Calculated properties

ordered PtSSe$_{0.75}$Te$_{0.25}$ (space group Pm), neutral V$_{Pt}$ (site 3 of 4), 24-atom cell, μ$_{i}$ = μ$_{i}$(pure element) by r2SCAN+D3(BJ)-ATM (remark: doubtful: it includes the strain energy of another functional's geometry) → formation energy 2.7 eV
2H-BaNiO3, bromine substituting for oxygen, dopant: Br, 2.78% by DD-r2SCANH → calculated widest gap near the Fermi level 1.324 eV, net spin moment of the cell 1 μB, largest spin moment on one atom 0.630 μB
Ag$_{2}$Pd$_{5}$Te (space group I4mm), neutral V$_{Te}$, 32-atom cell, μ$_{i}$ = μ$_{i}$(pure element) by r2SCAN+D3(BJ) → formation energy 2.9 eV
S$_{7}$SeSn$_{3}$Ti (space group R3m), neutral V$_{S}$ (site 2 of 3), 24-atom supercell by PBEsol → calculated gap between filled and empty levels 0.000 eV
TaPd2Cu (space group I4/mmm), neutral Pd vacancy, 32-atom cell by HSE06 → density of states within about 0.4 eV of the Fermi level 0.354 states/eV per atom
Ba5Ta4O15 (space group P-3m1), P substituting for O (site 1 of 3), 1 in 15 by revPBE0 (remark: doubtful) → calculated widest gap near the Fermi level 1.160 eV, net spin moment of the cell 0.500 μB, largest spin moment on one atom 0.274 μB [observed: undoped Ba5Ta4O15 (P-3m1): band gap = 4.5 eV (powder, diffuse reflectance)]
MnO$_{4}$Pd (space group C2/m), isolated sheet, 1 monolayer by r²SCAN (remark: not the ground state) → calculated band gap 1.6 eV
AlMg$_{2}$Zn$_{3}$ (space group R-3m), Cu$_{Zn}$, 1/12 substitution by r²SCAN → lattice constant a 5.186 Å, lattice constant c 12.70 Å, mean distance from the doped site to its 6 nearest neighbours 2.545 Å, change in volume per atom -1.296 %